Computed values

AlGaNP [No. 156], -1% (0001) biaxial strain
functional: GGA-PBE
computed band gap: 0.00 eV

cubic SrTiO3 [Pm-3m], at 3 GPa
functional: GGA-PBEsol
mean atomic volume: 11.8 Å^3/atom
experimental value: SrTiO3 (Pm-3m) at ambient pressure: volume 11.85 Å³/atom (diffraction)

Ga2PAs [R3m], R3m order with 12% unlike pairs
functional: GGA-PBE
energy relative to the R3m ordering with 25% unlike pairs: -0.090 meV per atom

GaSb [No. 123], in the AlSb lattice
functional: DFT-LDA
lowest Γ-point phonon frequency excluding acoustic modes (imaginary reported as negative): 74.66 cm⁻¹

Nb2O5 [Pbam], -0.5% uniaxial strain along [010]
functional: revTPSS
remark: doubtful
electron band mass: 1.02 mₑ
experimental value: Nb2O5 (α): electron mass 4 m_e (oxygen-deficient, n-type, Seebeck effect)

HfTe₅, two-dimensional crystal, under an in-plane biaxial strain of +1.5%
functional: GGA-PBE
remark: doubtful: the k-points may have missed a band edge, or a crossing of bands
ionization energy: 4.61 eV

In₂CaSi₂ [No. 99]
functional: GGA-PBEsol
mean atomic volume: 27.1 Å^3/atom

Zr₃C₂ [No. 194]
functional: PET-MAD-S 1.6 (machine-learned potential)
mean atomic volume: 16.0 Å^3/atom

NiPtCo₆ [No. 187]
functional: PET-OMat-S (machine-learned potential)
heat of formation: -0.04 eV atom⁻¹

layered LiCoO2 [R-3m], +1.5% uniaxial strain along [0001]
functional: GW (G₀W₀@PBE)
computed band gap: 1.89 eV

NiRb₃F₅ [No. 127]
functional: r²SCAN
total magnetic moment per atom: 0.22 μB per atom

MgS₂ [No. 166]
functional: GGA-PBE
computed band gap: 1.01 eV

SnGe [F-43m]
functional: r²SCAN
mean atomic volume: 28.6 Å^3/atom

Mo₂WS₆ [No. 156], uniaxially strained by -1% along [11-20]
functional: PBE0@PBE
computed band gap: 1.98 eV

InZn₂LiSe₄ [No. 121], under an applied pressure of 0.5 GPa
functional: r²SCAN
directionally averaged hole effective mass (harmonic mean): 0.371 mₑ

Ni₂PtFe₄ [No. 166]
functional: AM05
remark: doubtful: it includes the strain energy of another functional's geometry
heat of formation: 0.07 eV atom⁻¹